1. Bi₃S₃Te₂ (I4/mmm, No. 139): HSE06+D3(BJ) volume 25.2 Å³/atom
2. Cu₂HgSnTe₄ (I-42m, No. 121): r2SCAN+SOC (remark: doubtful: it includes the strain energy of another functional's geometry) ΔHf -0.19 eV/atom
3. Cs₂KCl₃ (P-3m1, No. 164), on the lattice of Cs2KBr3: DFT-HSE06 calculated minimum direct band gap 5.770 eV
4. Sn₃PbS₃Se (Pmmm, No. 47): HISS+SOC volume 25.4 Å³/atom
5. KLiCdO₂ (P3m1, No. 156): DFT-PBEsol (remark: doubtful) mean high-frequency relative permittivity 4.110, long-wavelength refractive index n∞ averaged over polarisation directions 2.027
6. InZnAs₂ (P2/m, No. 10), on the lattice of InAuAs2: HSE03 density of electronic states g(E) within roughly 0.2 eV on either side of the Fermi level 0.397 states/eV per atom, average Fermi velocity 7.238 10⁵ m/s
7. ZrCo₂BSi (I4mm, No. 107): DFT-HSE06 min. optical phonon freq. at Γ (imag. as negative) 171.1 1/cm
8. Pt₄Pd (R-3m, No. 166): DFT (LDA) ΔHf -0.02 eV/atom
9. Hf₃TeS₂H₃Br₃ (Cm, No. 8): RPA@r2SCAN mixing energy relative to HfSHBr and HfTeHBr in the R3m structure 6.937 meV per atom
10. Na2MoO2Te2 (C2/c): DFT-r2SCAN average electron effective mass 2.57 m_0
11. Ti2Sn (P63/mmc): r2SCAN+D3(BJ) volume 17.8 Å³/atom; vs measured: volume 17.81 Å³/atom (diffraction)
12. K2MnCl4Br2 (I4/mmm), +2.4% biaxial strain in the (001) plane: EV93 calculated band-gap energy 0.92 eV
13. ZrAuCu₄ (F-43m, No. 216), -0.8% biaxial strain in the (111) plane: PET-MAD-S 1.6 (machine-learned potential) E_strain 1.479 meV per atom, mean biaxial stress (tension positive) -2.189 GPa
14. InAg (P6₃/mmc, No. 194): DFT-PBEsol (remark: without LO-TO splitting) highest-frequency Γ mode without LO–TO splitting 179 1/cm
15. Bi2GeO5 (Cmc21): DFT-r2SCAN static dielectric constant κ 32.6
16. SnHg₂Cd₂S₅ (Imm2, No. 44): DFT-HSE06 (remark: without LO-TO splitting) highest-frequency Γ mode without LO–TO splitting 279 1/cm
17. SrAuZnGa₂ (I-4m2, No. 119): vdW-DF-cx density of electronic states g(E) within roughly 0.2 eV on either side of the Fermi level 0.423 states/eV per atom
18. Mn₂Ga₂Ge (P-3m1, No. 164): DFT-r2SCAN ρ 7.010 g/cm3, mean distance to the closest neighbouring atom 2.502 Å, unit-cell edge length a 4.159 Å, lattice parameter c 5.090 Å, average of the 11 shortest interatomic distances from the Mn site 2.620 Å
19. tetragonal silicon disulfide: GW (G0W0 from HSE06) calculated minimum direct band gap 4.959 eV
20. GeSi7 (I-42m), +3% biaxial strain in the (001) plane: revTPSS volume 20.9 Å³/atom
21. Ca₃S₂Se (Immm, No. 71): DFT-PBEsol calculated minimum direct band gap 2.593 eV
22. Hf₂TiNbN₄ (P3m1, No. 156): rev-vdW-DF2 density of electronic states g(E) within roughly 0.2 eV on either side of the Fermi level 0.386 states/eV per atom
23. NbTa₄ (I4/mmm, No. 139): DFT-PBEsol (remark: without LO-TO splitting) highest-frequency Γ mode without LO–TO splitting 192 1/cm
24. Ni3SbSn2 (P6/mmm): SevenNet-l3i5 (machine-learned potential) bulk elastic modulus 108 GPa